Within r²SCAN+D3(BJ), the (11-20) surface of MgSnN2 (space group R3m) (5.1 Å film) is found to have an electron affinity (EA) of 4.8 eV.

MnReS4 (space group P-1) was studied in vdW-DF-C09, where its calculated minimum direct band gap equals 0.669 eV.

Within PBEsol, a Cl substitutional on Se (Cl_Se) in Cr₂CdSe₄ (space group I4₁/amd, #141) (site fraction 1/16) (remark: doubtful: the moment doesn't fit the electron count, so bands are partly filled on this k-mesh) is found to have a cell spin magnetic moment of 24.89 Bohr magnetons and a largest on-site spin moment of 3.136 Bohr magnetons.

W₃NbSe₄Te₄ (space group Pm, #6) was studied in r²SCAN+rVV10 (remark: doubtful), where its DOS near EF (about ±0.4 eV) equals 0.294 states/eV per atom.

The (0001) surface of Mo3InTe3 (space group P63/m) (9.1 Å film) was studied in LDA, where its VBM depth below vacuum equals 4.8 eV.

HfSiC₂ (space group P3m1, #156) was studied in PET-OMAD-S (machine-learned potential), where its lowest zone-centre optic mode frequency (negative when imaginary) equals 37.35 cm^-1.

Within PBEsol, CrV₃ (space group Fm3̄m, #225) is found to have a DOS near EF (about ±0.4 eV) of 1.268 states/eV per atom, a direction-averaged ωp of 7.838 eV and a direction-averaged resistivity scaling figure of merit (ρ0λ) of 3.988 10⁻¹⁶ Ω m².

Within PBE, neutral N at an interstitial site (Nᵢ) in Ta₂Si (space group I4/mcm, #140) (supercell of 24 atoms, under tantalum-rich conditions) is found to have an energy of formation of -0.1 eV.

Within LDA, an ultrathin sheet of CdCl₂ (space group P4̄m2, #115) (1L) is found to have an electron band mass of 0.58 mₑ.

the (110) TiNaRbF₆ surface (space group F4̄3m, #216) (12.0 Å slab) was studied in PBE, where its electron affinity (EA) equals 3.9 eV.

Within PBE+D3, an ultrathin sheet of BiSbS₃ (space group Cm, #8) (1L) (remark: doubtful) is found to have an electron affinity (EA) of 5.1 eV.

Within WC, the (112̄0) WSiC₂ surface (space group R3m, #160) (7.7 Å slab) is found to have a DOS near EF (about ±0.2 eV) of 0.401 states/eV per atom.

the (010) Ge₂Sc₂Se₂Te₃ surface (space group Cm, #8) (5.7 Å slab) was studied in PBEsol, where its VBM depth below vacuum equals 4.8 eV.

A (100)-oriented slab of Ga₄Na (~8 Å thick, outermost Ga replaced by Al) was studied in PBEsol (remark: doubtful), where its DOS near EF (about ±0.2 eV) equals 0.417 states/eV per atom.

An Al substitutional on Zn (Al_Zn) in ZnMnS₂ (space group Cm, #8) (site fraction 1/8) was studied in LDA (remark: doubtful: it includes the strain energy of another functional's geometry), where its substitution energy E_sub equals -0.3 eV.

Within LDA, VTaF (space group Cm, #8) is found to have a volume per atom of 13 Å3/atom.

Within LDA, a neutral In vacancy (site 3 of 4) in In4GaAlN6 (space group P3m1) (36-atom cell, from the pure elements) is found to have an energy of formation of 6.7 eV.

Within rVV10, H₂CoO₂ (space group C2/m, #12) is found to have a largest on-site spin moment of 2.490 Bohr magnetons.

Within PBE, a (110)-oriented slab of Mg₂Li₃ (~9 Å thick, outermost Li replaced by Cd) is found to have a work function of 4.0 eV.

Within LDA, Al₄Sr (space group I4/mmm, #139) is found to have a DOS near EF (about ±0.2 eV) of 0.252 states/eV per atom.

Sn₂SiGe₃ (space group P3m1, #156) was studied in PBEsol, where its lattice constant a equals 4.178 angstrom and its unit-cell parameter c equals 20.69 angstrom.

Within LDA, a neutral Ti vacancy (V_Ti) in TiPbO₃ (space group P4mm, #99) (cell size N_atoms = 30) is found to have a calculated largest Eg near the Fermi energy of 0.746 eV and a calculated HOMO-LUMO gap of 0.702 eV.

Within MACE-MPA-0 (machine-learned potential), wurtzite GaP (space group P6₃mc, #186) is found to have a volume per atom of 21 Å3/atom. As measured, GaP (F-43m) has a volume of 20.24 Å³/atom (diffraction).

An ultrathin sheet of Sn₂ZrS₆ (space group C2/m, #12) (2-layer slab) was studied in GLLB-SC, where its direction-averaged hole mass mh (harmonic mean) equals 0.470 mₑ.